Calculated properties

SnZnSeTe (P3m1) by PBE => formation energy -0.3 eV per atom
cadmium fluoride (CdF2) (P6222, hexagonal) by r²SCAN => formation energy -2.1 eV per atom [measured: CdF2 (Fm-3m): formation enthalpy = -700 kJ/mol (298 K, thermochemical tables)]